formula  space group  system  functional  remark  result  lab value
Mn3Si2O9  Cm  -  r2SCAN+U+rVV10  the magnetic order is undecided  net spin moment 0.21 μB per atom  -
monoclinic La2MnIrN4  P21/c  -  DFT-r2SCAN  -  density 8.35 g cm⁻³; E_hull (compound itself excluded from the hull) 23 meV atom⁻¹; E_coh per atom 5.66 eV atom⁻¹; density of states at the Fermi level 0.10 per eV per atom  -
hexagonal MnGe  P63/mmc  nonmagnetic calculation  DFT-r2SCAN  -  density 8.02 g cm⁻³; E_coh per atom 3.25 eV atom⁻¹; density of states at the Fermi level 0.574 per eV per atom  -
FeCoAl3  P3m1  (02-21) surface  DFT-r2SCAN  -  surface energy per unit area 1.78 J m-2  -
tetragonal ZrO2  P4/n  -  DFT-r2SCAN  -  V/N 10.9 Å³/atom  ZrO2 (P21/c): volume = 11.72 Å³/atom (diffraction)
GaGe3N5  P21  -  DFT-r2SCAN  -  density 5.37 g cm⁻³; E_coh per atom 4.47 eV atom⁻¹  -
Fe2UO6  P-31m  (2-1-12) surface  DFT-r2SCAN  -  surface energy per unit area 1.11 J m-2  -
orthorhombic MoAl2  Immm  -  DFT-r2SCAN  -  density 5.51 g cm⁻³; E_coh per atom 4.45 eV atom⁻¹; density of states at the Fermi level 0.613 per eV per atom  -
Y2C3Sb  Cm  no spin  r2SCAN+rVV10  -  density 5.14 g cm⁻³; E_coh per atom 6.31 eV atom⁻¹; density of states at the Fermi level 0.192 per eV per atom  -
Cu3ScO3  P-1  -  DFT-r2SCAN  -  E_form -1.64 eV atom⁻¹  -
cubic BP  -  -  r2SCAN+rVV10  -  E_form -0.49 eV atom⁻¹  formation enthalpy = -115 kJ/mol (give or take 0.024, from β-rhombohedral boron and white phosphorus, at 298 K, by fluorine combustion calorimetry)
pyrochlore Cd2Ru2O7  -  (110) slab  DFT-r2SCAN  -  surface energy per unit area 1.32 J m-2  -